Formula, Space group, Case, Theory, Remark, Result, measured
BaCaTi2O6, R3m, on the lattice of BaSrTi2O6, r2SCAN0, -, calculated band gap 4.85 eV, -
hexagonal close-packed Pb, -, -, r2SCAN meta-GGA, -, volume 30.9 Å³/atom, volume 29.31 Å³/atom (diffraction)
W2Ti2S3Se5, P3m1, -, PBE+D3(BJ), -, lattice constant a 3.303 Å; lattice constant c 24.67 Å; density 6.800 g/cm³; mean distance to the nearest neighbour 2.476 Å, -
TiNbRu2, Fm-3m, -, DFT (PBE), -, Poisson's ratio (Hill average) 0.366; longitudinal speed of sound in a polycrystal 5.801 km/s; transverse speed of sound in a polycrystal 2.667 km/s; elastic Debye temperature 360.4 K, -
FeNiGe2, Pmc21, -, DFT (PBE), -, longest distance from Ge to its first shell of neighbours 2.819 Å, -
TaSi5C2Ge4, Pm, -, PW91, doubtful, density of states within about 0.4 eV of the Fermi level 0.275 states/eV per atom, -
Pd2Ni2SiGe3, Pm, -, DFT (PBEsol), -, density of states within about 0.2 eV of the Fermi level 0.352 states/eV per atom, -
CdMnSe2, I-42d, -, DFT (PBE), -, volume 27.1 Å³/atom, -
GeBiInTe4, -, free-standing 2D crystal, r2SCAN meta-GGA, -, calculated smallest direct gap 0.873 eV, -
CSi7, Cm, +1.5% biaxial strain in the (001) plane, r2SCAN meta-GGA, -, "density of states within about 0.2 eV of the Fermi level 0.035 states/eV per atom; energy relative to the unstrained cell 5.491 meV/atom; mean in-plane stress, positive in tension 3.316 GPa", -
Sc2InGaO6, P-3m1, +2% biaxial strain in the (0001) plane, DFT (PBEsol), -, calculated smallest direct gap 1.824 eV, -
Bi2RuFeO6, R3, +1.2% uniaxial strain along [0001], DFT (PBEsol), -, volume 12.2 Å³/atom, -
Zr2TiSSe5, Cm, at 4 GPa, PBE+D3(BJ), doubtful, density of states within about 0.2 eV of the Fermi level 0.192 states/eV per atom, -
Pb3C2Ge, Pm, -, DFT (PBE), -, volume 23.5 Å³/atom, -
Al8P7As, Cm, -, HSE06@PBE, -, calculated band gap 1.18 eV, -
Co3O4, Fd-3m, -2.25% biaxial strain in the (111) plane, PBE+U, not the ground state, net moment 0.86 μB/atom, -
Ag3Cu3Al2, R-3m, -2.4% biaxial strain in the (0001) plane, DFT (PBEsol), -, volume 13.8 Å³/atom, -
HfZrN2, P4/mmm, +1% uniaxial strain along [100], DFT (PBEsol), -, volume 11.6 Å³/atom, -
CdMnS2, Cm, -0.8% uniaxial strain along [010], DFT-LDA, -, net moment 0.00 μB/atom, -
Cd2HfPbO6, I4/m, -, vdW-DF-cx, -, hole mass (harmonic mean over directions) 3.129 m_e, -
In4AlAsSb4, P4mm, -, DFT (PBEsol), -, density of states within about 0.2 eV of the Fermi level 0.455 states/eV per atom, -
K2CoP2O7, P-421m, -, PBE+U, -, "calculated gap between filled and empty bands at the mesh's k-points, which can be wider than the band gap (0 if under 0.1 eV) 3.33 eV", -
TiO2-II, Pbcn, "+3% biaxial strain in the (010) plane, other dimensions held", mBJ, -, hole mass (harmonic mean over directions) 1.998 m_e, "unstrained TiO2 (anatase, I41/amd): hole mass 0.8 m_e"
WMoSi4, I41/amd, -, MACE-MPA-0 (machine-learned potential), -, bulk modulus 277 GPa, -